Calculated properties

SrPbRu2O6 (I-42m), -0.5% biaxial strain in the (110) plane by DFT-PBEsol -> volume per atom 11.9 Å³/atom
ZrHfO4 (P4/mmm) by DFT-r2SCAN -> theoretical minimum vertical band gap 3.893 eV
Si2 Ti1 Zr1 (Pmm2, no. 25), P = 5 GPa by WC -> DOS within ~0.2 eV of E_F 0.513 states/eV per atom, Fermi velocity averaged over the Fermi surface 4.667 10⁵ m/s
Co1 Hf1 Ni1 Si2 (I-4m2, no. 119), under uniaxial strain of +1% in the [110] direction by DFT-PBEsol -> DOS within ~0.2 eV of E_F 0.668 states/eV per atom, spin polarisation of the electronic states near the Fermi level 2.42 %, largest atomic spin magnetic moment 0.365 μB, energy difference ΔE with respect to the unstrained lattice 0.661 meV per atom, longitudinal stress in uniaxial tension (+) or compression (−) 2.084 GPa
Ba1 O6 Pb1 Sr1 Ti1 (Pmm2, no. 25) by SevenNet-0 (machine-learned potential) -> volume per atom 14.8 Å³/atom
GaCl2 (Pnna), +1.5% biaxial strain in the (001) plane by HSE06@PBE -> theoretical minimum vertical band gap 4.683 eV
Ba3 Hf1 O9 Zr2 (Cmmm, no. 65), biaxial ε_∥ = -3%, (001) plane by DFT-PBE -> average electron effective mass 0.45 mₑ
Li2PtGa (F-43m) by r2SCAN+rVV10 -> volume per atom 13.4 Å³/atom [expt.: volume = 13.97 Å³/atom (diffraction)]
Co1 Ni2 Pd3 (C2/m, no. 12), under uniaxial strain of -4.5% in the [001] direction by DFT (LDA) -> magnetization M 0.68 μB per atom
Pb2RuTaO6 (P4/mmm) by DFT-PBEsol -> DOS within ~0.2 eV of E_F 0.312 states/eV per atom, spin polarisation of the electronic states near the Fermi level -37.40 %, largest atomic spin magnetic moment 0.702 μB
F5 Fe4 O3 (Cmcm, no. 63) by PBE+U (remark: not the ground state) -> magnetization M 1.58 μB per atom
Cs2 F2 Ga1 H4 Li1 (C2/m, no. 12), under uniaxial strain of +1% in the [001] direction by DFT-PBEsol (remark: without LO-TO splitting) -> top zone-centre optical mode 1488 cm⁻¹
C2 Ta1 W1 (R-3m, no. 166), under uniaxial strain of +1.6% in the [1-100] direction by SCAN -> DOS within ~0.2 eV of E_F 0.363 states/eV per atom, Fermi velocity averaged over the Fermi surface 7.507 10⁵ m/s
CdZnIn4O8 (F-43m), -0.75% uniaxial strain along [001] by DFT-r2SCAN (remark: doubtful) -> harmonic mean of the directional hole effective masses 2.755 mₑ
Al1 Ga1 O6 Sc2 (R3, no. 146) by DFT-PBE -> unit-cell parameter a 5.171 angstrom, c-axis lattice parameter 13.68 angstrom, ρ_calc 4.446 g/cm3, avg. NN distance r_NN 1.955 angstrom
rock-salt TiC (Fm-3m) by DFT-PBE -> DOS within ~0.2 eV of E_F 0.150 states/eV per atom, orientationally averaged unscreened plasma frequency 3.622 eV, bulk resistivity × MFP, directional mean 23.12 10⁻¹⁶ Ω m², Fermi velocity averaged over the Fermi surface 5.675 10⁵ m/s